Simulation summary

rSCAN run on LuAlNb2O8 in No. 8 finished: computed lowest direct bandgap = 3.726 eV
PBEsol run on Ni3Fe in No. 139, +2.4% biaxial strain in the (001) plane finished: net spin moment = 1.13 μB per atom [lab value: unstrained Ni3Fe (Cu3Au type, Pm-3m): saturation moment per atom 1.2 μB (ordered, approximate)]
r2SCAN+D3(BJ) run on SnGeO3 in No. 12, +0.75% biaxial strain in the (001) plane finished: me* = 0.35 mₑ
LDA run on 1T-SnSe2 in P-3m1, +3.6% shear strain between [1-100] and [0001] (remark: without LO-TO splitting) finished: highest-frequency Γ mode without LO–TO splitting = 243 cm^-1
PBEsol run on Fe3Si in No. 221 finished: density = 7.424 g cm⁻³, mean NN distance = 2.492 Å, cell length a = 3.524 Å, average Fe-site bond length (12 nearest neighbors) = 2.492 Å [lab value: Fe3Si (Fm-3m): density 7.181 g/cm³ (X-ray)]
r²SCAN run on PdNiAg2 in No. 47 finished: maximum site-projected spin moment = 0.827 Bohr magnetons
r²SCAN run on Ga4TeSeS2 in No. 42, -1.5% uniaxial strain along [001], other dimensions held finished: mean NN distance = 2.535 Å, distance from sulfur to the closest atom in its first coordination shell = 2.304 Å, maximum distance from S to its first-shell neighbors = 2.304 Å
PBE0 run on LiLaHfTiO6 in F-43m finished: computed lowest direct bandgap = 4.698 eV
PBEsol run on stannite Cu2ZnSnSe4, -1.6% biaxial strain in the (110) plane finished: lattice strain Δd/d0 of the (110) planes = 1.478 %
PET-OMat-S (machine-learned potential) run on TiAl in No. 187, +1% biaxial strain in the (0001) plane finished: strain-induced change in total energy = 2.028 meV/atom, average in-plane stress (tensile positive) = 1.831 GPa
PBEsol run on CaTaNb2O6 in No. 38, -3% biaxial strain in the (100) plane finished: maximum distance from Nb to its first-shell neighbors = 2.143 Å, lattice strain Δd/d0 of the (100) planes = 2.266 %
TPSS run on HfGeO4 in No. 65 finished: E_form = -2.57 eV/atom
vdW-DF-cx run on Ru4Ge3Sn in R3, +0.8% biaxial strain in the (0001) plane finished: volume = 15.4 Å³/atom
PBEsol run on Pt6GeSi2 in No. 157 finished: volume = 14.8 Å³/atom
PET-OMAD-S+D3(BJ) (machine-learned potential) run on HfZr3O8 in Amm2, -0.75% biaxial strain in the (001) plane finished: strain-induced change in total energy = 2.189 meV/atom, average in-plane stress (tensile positive) = -4.386 GPa
HSE06@PBE run on Ga3TeSeS, 2D slab finished: valence band maximum below the vacuum level = 6.06 eV
PBEsol run on hexagonal CdS, at 3 GPa (remark: doubtful) finished: mean clamped-ion dielectric constant = 6.223, zero-frequency electronic refractive index (directional average) = 2.495 [lab value: CdS (P63mc) at ambient pressure: refractive index 2.44 (single crystal, at 633 nm, light polarisation listed as parallel, [100] acoustic wave); CdS (wurtzite, P63mc) at ambient pressure: electronic permittivity 5.2 (averaged)]
r²SCAN run on α-Fe, -2% biaxial strain in the (001) plane finished: net spin moment = 2.60 μB per atom [lab value: unstrained Fe (Im-3m): saturation moment per atom 2.2 μB (bulk)]
PET-MAD-S 1.6 (machine-learned potential) run on ScGaN2 in No. 166, +1% biaxial strain in the (0001) plane finished: strain-induced change in total energy = 3.402 meV/atom, average in-plane stress (tensile positive) = 5.187 GPa
PBE+U run on Bi2SbFe3O9 in No. 12 finished: maximum site-projected spin moment = 4.240 Bohr magnetons
rSCAN run on CuInTe2 in No. 166 finished: average DOS within approximately ±0.2 eV of the Fermi level = 0.586 states/eV per atom, ⟨vF⟩ = 6.291 10⁵ m/s
LDA run on GaNbZr2H6 in No. 38, at 1.5 GPa finished: computed bandgap energy = 0.00 eV
HSE03 run on Ag3CuI4 in No. 215, +0.8% biaxial strain in the (110) plane finished: computed bandgap energy = 2.20 eV
PBEsol run on Pb2SSe in P4/nmm, -0.8% uniaxial strain along [001] (remark: doubtful) finished: strain-induced change in total energy = 0.847 meV/atom
PBE run on Ti3Ta2Al11 in P4mm, +3.6% uniaxial strain along [100], other dimensions held finished: average DOS within approximately ±0.4 eV of the Fermi level = 0.433 states/eV per atom
r2SCAN+D3(BJ) run on Al2SeS in No. 187, P-6m2 order with 0% unlike pairs finished: volume = 23.2 Å³/atom
RPBE+D3 run on Au in Im-3m finished: volume = 18.6 Å³/atom [lab value: Au (Fm-3m): volume 16.96 Å³/atom (diffraction)]
r²SCAN run on Ba2LuAg3O6 in P4/mmm (remark: doubtful) finished: average DOS within approximately ±0.4 eV of the Fermi level = 0.111 states/eV per atom
PET-OMAD-S (machine-learned potential) run on Li4SrSe2I2 in No. 123 finished: second-order elastic constant C44 = 7.87 GPa
LDA run on Pt2GeSi in No. 31, +3.6% shear strain between [001] and [100] finished: average DOS within approximately ±0.2 eV of the Fermi level = 0.244 states/eV per atom
PBE run on CsCoCl3 in No. 194, spins ferromagnetic finished: cell length a = 7.394 Å, c lattice constant = 5.948 Å, density = 3.517 g cm⁻³, mean NN distance = 2.692 Å [lab value: CsCoCl3 (P63/mmc): a = 7.202, c = 6.032 Å (diffraction)]
PBE+D3(BJ) run on V2S3Te in No. 44 finished: average DOS within approximately ±0.4 eV of the Fermi level = 0.670 states/eV per atom, spin polarisation near the Fermi level = -11.28 %, maximum site-projected spin moment = 0.616 Bohr magnetons